First-principles data

Calculations on HfZr3Mo2Si4 (space group Imma) with DFT-HSE06 (remark: doubtful: it includes the strain energy of another functional's geometry) yield an energy relative to the Amm2 order of 0.145 meV/atom.
Calculations on HfPt$_2$Se$_3$Te$_3$ (space group #157) with HSE06+D3(BJ) (remark: doubtful: it includes the strain energy of another functional's geometry) yield an energy of formation of -0.60 eV/atom.
With DFT-PBEsol, we obtain for MgCd3Se2Te2 (space group P3m1) an energy of formation of -0.56 eV/atom.
Calculations on WFe$_3$Si$_2$ (space group #123) (at 3 GPa) with DFT-PBEsol yield a density of states within about 0.2 eV of the Fermi level of 0.543 states/eV per atom.
Calculations on Ti$_4$TaCrC$_4$ (space group #156) with GAM (remark: doubtful: it includes the strain energy of another functional's geometry) yield an energy of formation of -0.04 eV/atom.
With PBEsol+U+SOC, we obtain for KTmO2 (space group R-3m) a net moment of 0.45 μB/atom.
Calculations on GeIBr$_2$ (space group #12) (at 3 GPa) with r2SCAN+D3(BJ) (remark: doubtful) yield a hole mass (harmonic mean over directions) of 1.506 m_e.
With vdW-DF3-opt2, we obtain for Cd2SnSiAs4 (space group Ama2) (remark: doubtful: it includes the strain energy of another functional's geometry) an energy relative to the I-4 order of 32.43 meV/atom.
Calculations on LiNGeO (space group R-3) with optB86b-vdW yield a calculated band gap of 1.42 eV.
Calculations on Hf$_4$BN$_3$ (space group #221) with DFT-r2SCAN yield a density of states within about 0.2 eV of the Fermi level of 0.262 states/eV per atom, a shear modulus (Hill average) of 183.4 GPa, a Young's modulus (Hill average) of 444.8 GPa, an elastic constant C11 of 543.8 GPa, an elastic constant C12 of 115.2 GPa and an elastic constant C44 of 165.2 GPa.
With DFT (LDA), we obtain for CTe$_2$ (space group #136) a calculated smallest direct gap of 1.201 eV.
Calculations on TiRhAuSn (space group #216) with TASK yield a density of states within about 0.2 eV of the Fermi level of 0.643 states/eV per atom and a mean Fermi velocity of 3.817 10⁵ m/s.
With AM05, we obtain for FeZn$_2$InN (space group #123) (remark: not the ground state) a net moment of 0.12 μB/atom.
Calculations on CO (space group #62) (at 2 GPa) with HSE06+D3 (remark: doubtful) yield a hole mass (harmonic mean over directions) of 3.664 m_e.
Calculations on KAgO$_2$ (space group #63) with r2SCAN0 yield a calculated smallest direct gap of 3.963 eV.
Calculations on La$_3$LuSc$_2$O$_9$ (space group #156) (biaxial ε$_∥$ = -2%, (0001) plane) with DFT-PBEsol yield an energy relative to the unstrained cell of 9.144 meV/atom and a mean in-plane stress, positive in tension of -5.308 GPa.
With DFT-HSE06, we obtain for BaCaRuBO$_6$ (space group #216) (remark: not the ground state) a net moment of 0.30 μB/atom.
With HSE06+D3, we obtain for C$_{13}$H$_{12}$N$_2$O$_2$ (space group #2) (remark: doubtful: a label or description may not fit the structure that was computed) a longest distance from C to its first shell of neighbours of 1.515 Å.
With DFT-HSE06, we obtain for SrVNiAs2 (space group I-4m2) a density of states within about 0.2 eV of the Fermi level of 0.183 states/eV per atom, a spin polarisation near the Fermi level of 30.63 % and a largest spin moment on one atom of 1.867 μB.
With DFT-r2SCAN, we obtain for TiMoN$_2$ (space group #194) a volume of 9.9 Å³/atom.
Calculations on SrScIr$_2$Ga$_2$ (space group #164) with DFT-r2SCAN yield a bulk modulus of 87 GPa.
Measurements on TiO2 (I41/amd) find a volume of 11.35 Å³/atom (298 K, diffraction). Calculations on anatase TiO$_2$ (space group #141) with MS0 yield a volume of 11.5 Å³/atom.
With optB88-vdW, we obtain for PbCd$_4$S$_3$Se$_2$ (space group #160) a hole mass (harmonic mean over directions) of 0.398 m_e.
With DFT-PBEsol, we obtain for Hf2MnPt9 (space group P4/mmm) a volume of 15.4 Å³/atom.
With r2SCAN+rVV10, we obtain for C$_4$H$_6$N$_6$S$_3$ (space group #15) a hole mass (harmonic mean over directions) of 1.942 m_e.
Calculations on CF5NS2 (space group P-1) (-1% biaxial strain in the (100) plane) with r2SCAN0 yield a calculated smallest direct gap of 5.774 eV.
Calculations on CrRhPd6 (space group P4/mmm, no. 123) (-3% biaxial (110) strain at constant perpendicular cell length) with DFT-r2SCAN (remark: doubtful) yield a density of states within about 0.4 eV of the Fermi level of 1.265 states/eV per atom, a largest spin moment on one atom of 3.272 μB, an energy relative to the unstrained cell of 35.28 meV/atom and a mean in-plane stress, positive in tension of -13.95 GPa.
With DFT-HSE06, we obtain for Zr$_2$Zn$_3$Al$_3$ (space group #47) (biaxial ε$_∥$ = +1.5%, (100) plane) a calculated band gap of 0.00 eV.
In the lab, MnTe2 (pyrite, Pa-3) shows a bulk modulus of 32.4 GPa. Calculations on MnTe$_2$ (space group #58) with PET-OMat-S (machine-learned potential) yield a bulk modulus of 139 GPa.
With DFT (LDA), we obtain for Fe6GeO8 (space group Fm-3m) (at 6 GPa) a density of states within about 0.4 eV of the Fermi level of 0.949 states/eV per atom, a spin polarisation near the Fermi level of -95.40 % and a largest spin moment on one atom of 1.739 μB.
With DFT-PBEsol, we obtain for Ca$_4$SbBr$_5$ (space group #12) (ε = +3% along [010], all other strain components zero) a calculated band gap of 1.46 eV.
With DFT (LDA), we obtain for AgF$_2$H (space group #166) a volume of 13.3 Å³/atom.